Calculated properties

We ran MACE-MPA-0 (machine-learned potential) on Ba2Hf2ZrO8 [C2/m] and found that its volume is 16.9 Å³/atom.
When GaBN2 [P3m1] is calculated with DFT-PBEsol, the volume is 8.6 Å³/atom.
When HgZnSSe [R3m] is calculated with DFT-r2SCAN, the volume is 24.3 Å³/atom.
When Be3HgS4 [P-43m] is calculated with PET-MAD-S 1.6 (machine-learned potential), the volume is 17.0 Å³/atom.
When NiGe (Pnma) is measured, the volume is 13.40 Å³/atom (diffraction). When NiGe [P4/nmm] is calculated with PET-OMat-S (machine-learned potential), the volume is 13.3 Å³/atom.
When Ir3Rh3Al2 [Pmmm] is calculated with DFT-HSE06, the volume is 13.7 Å³/atom.
When In2VFCl4 [P4/mmm] is calculated with DFT-PBEsol, the volume is 25.0 Å³/atom.
When MgCr5Se8 [F-43m] is calculated with DFT-PBEsol, the volume is 20.8 Å³/atom.
We ran DFT-PBEsol on CeMnFeGe2 [I-4m2] and found that its volume is 16.3 Å³/atom.
When CdHg4Te5 [Imm2] is calculated with Stillinger-Weber (force field), the volume is 33.8 Å³/atom.
We ran r²SCAN+D3(BJ) on NaTlO2 [I4_1/amd] and found that its volume is 13.2 Å³/atom.
When CdSnZn2Te4 [I-4] is calculated with PET-OMat-S (machine-learned potential), the volume is 35.1 Å³/atom.
When AlP [P4_2/mnm] is calculated with DFT-HSE06, the volume is 21.5 Å³/atom.
When SbGaO2S [P4mm] is calculated with GAM, the volume is 16.5 Å³/atom.
When ScMnS2 [P4/mmm] is calculated with MS-PBEl, the volume is 17.7 Å³/atom.
When Cd4HgSTe4 [R3m] is calculated with DFT-r2SCAN, the volume is 33.2 Å³/atom.
When BeZn3Se2S2 [Cmm2] is calculated with OFR2, the volume is 19.4 Å³/atom.
We ran r²SCAN+D3(BJ) on Ta2ZnBrCl5 [Cm] and found that its volume is 21.0 Å³/atom.
We ran DFT-r2SCAN on Zr6Sc2Si [Immm] and found that its volume is 21.9 Å³/atom.
When NaLiTaNbTe4 [C2/m] is calculated with PET-MAD-S 1.6 (machine-learned potential), the volume is 24.1 Å³/atom.
In the lab, Fe3Pt (Pm-3m) shows a volume of 12.97 Å³/atom (diffraction). We ran EAM (force field) on L12-ordered Fe3Pt and found that its volume is 11.9 Å³/atom.
When WIr2In [P4/mmm] is calculated with SevenNet-0 (machine-learned potential), the volume is 16.9 Å³/atom.
In the lab, NbO2 (I41/a) shows a volume of 11.71 Å³/atom (diffraction). We ran DFT-r2SCAN on NbO2 [Cmcm] and found that its volume is 13.6 Å³/atom.
When MnCo2Bi3S6 [C2/m] is calculated with DFT-r2SCAN (remark: doubtful), the volume is 20.6 Å³/atom.